We ran MACE-MPA-0 (machine-learned potential) on Na2H4NiSe2O10 in P-1, triclinic ((100) in-plane biaxial strain of -2%) and found that its energy relative to the unstrained structure is 2.364 meV per atom and its direction-averaged in-plane stress σip (positive for tension) is -1.700 GPa. We ran r2SCAN meta-GGA on the lanthanum titanium cobalt oxide La3Ti2CoO9 in P4/mmm, tetragonal (pressure: 16 GPa) and found that its density of states within about 0.4 eV of the Fermi energy is 0.236 states/eV per atom, its near-EF spin polarization is 26.14 % and its maximum local spin moment is 0.881 μ_B. When HfZrS2Se2 in Pm, monoclinic (uniaxially strained by +1.6% along [010]) is calculated with GW (G0W0 from PBE), the calculated Eg is 1.09 eV. When the magnesium chromium molybdenum oxide Mg2CrMoO8 in I-4m2, tetragonal is calculated with MACE-MPA-0 (machine-learned potential) (remark: without LO-TO splitting), the highest optical phonon frequency at Γ is 932 1/cm. When Fe3CoPdNi in P4mm is calculated with MACE-MPA-0 (machine-learned potential), the Hill shear modulus is 57.14 GPa, the modulus of elasticity (Hill average) is 152.5 GPa, the C11 is 244.3 GPa, the C12 is 59.62 GPa, the C13 is 149.2 GPa and the C33 is 198.0 GPa. When unstrained Ba2TiZrO6 (alloy, Pm-3m) is measured, the band gap is 3.3 eV (diffuse reflectance). We ran DFT (PBEsol) on the barium titanium zirconium oxide Ba2TiZrO6 in P4/mmm, tetragonal (uniaxially strained by -2% along [100]) and found that its calculated Eg is 2.21 eV. We ran SCAN on ordered Sn0.5Ge2.5Pb2 in Imm2, orthorhombic and found that its V/N is 31.2 Å^3/atom. When the barium copper arsenide BaCu2As2 in C2/m, monoclinic is calculated with DFT (PBE), the V/N is 21.0 Å^3/atom. When GaAs (zincblende, F-43m) is measured, the band gap is 1.4 eV. We ran PBE+D4 on wurtzite GaAs in P63mc, hexagonal and found that its calculated minimum vertical band gap is 0.478 eV. We ran DFT-LDA on ordered Hf0.5Zr0.5O2 in Cmmm, orthorhombic (remark: without LO-TO splitting) and found that its highest optical phonon frequency at Γ is 802 1/cm. When Sr2SO5 in C2/m, monoclinic is calculated with DFT (PBEsol), the ΔEf is -2.41 eV/atom. Measurements on unstrained InP (sphalerite, F-43m) find a band gap of 1.35 eV (at Γ). When zinc-blende InP in F-43m (+2.4% uniaxial strain along [001]) is calculated with DFT (PBE), the calculated minimum vertical band gap is 0.555 eV. When ordered Sn0.5Si0.5O2 in P-3m1, trigonal (same cell size and shape as TiSiO4) is calculated with r2SCAN meta-GGA, the avg. NN distance rNN is 1.687 Å and the ⟨dNN⟩ (Sn site, 4-fold coordination) is 1.830 Å. When the rubidium cadmium fluoride RbCdF3 in Pm-3m, cubic is calculated with r2SCAN meta-GGA (remark: doubtful), the directional harmonic mean hole mass ⟨1/mh*⟩⁻¹ is 1.018 m_e. When ZnS (F-43m) is measured, the formation enthalpy is -205.98 kJ/mol (298 K, more stable of two crystalline forms). When 4H-ZnS (initial space group P63mc, form 2) is calculated with DFT-LDA (remark: doubtful: it includes the strain energy of another functional's geometry), the ΔEf is -0.94 eV/atom. We ran DFT (PBE) on MgHg3S3Se in Pm, monoclinic ((001) in-plane biaxial strain of +1%) and found that its a-axis lattice constant is 7.001 Å, its b-axis lattice constant is 4.289 Å, its c-axis lattice parameter is 7.229 Å, its mass density is 6.129 g/cm^3, its avg. NN distance rNN is 2.564 Å and its minimum first-shell distance around Hg is 2.589 Å. We ran r2SCAN meta-GGA on Mg3ZnO4 in Cmmm and found that its calculated minimum vertical band gap is 4.223 eV. In the lab, SrO (Fm-3m) shows a volume of 17.01 Å³/atom (diffraction). When the strontium oxide SrO in P4/nmm, tetragonal is calculated with DFT-LDA, the V/N is 15.5 Å^3/atom. We ran DFT-LDA on a 2D sheet of thallium iodide TlI (biaxial strain ε∥ = +0.5%) and found that its average electron effective mass is 0.21 m_e. When GaSc2BN4 in Pm (on the lattice of GaAl2BN4) is calculated with r2SCAN meta-GGA, the directional harmonic mean hole mass ⟨1/mh*⟩⁻¹ is 1.322 m_e. We ran PET-OMAD-S (machine-learned potential) on the yttrium indium aluminum nitride Y2InAlN4 in P2/m, monoclinic and found that its ΔEf is -1.11 eV/atom. We ran optB88-vdW on HfPtS4 in P2/m (remark: without LO-TO splitting) and found that its highest optical phonon frequency at Γ is 338 1/cm. We ran DFT (PBEsol) on the Ta-W-Mo compound Ta2W2Mo in Fmm2, orthorhombic (uniaxially strained by -0.8% along [001]) and found that its V/N is 16.3 Å^3/atom. When Cu6SeS5 in Cm, monoclinic ((010) in-plane biaxial strain of -0.8%) is calculated with DFT (PBEsol), the V/N is 16.5 Å^3/atom.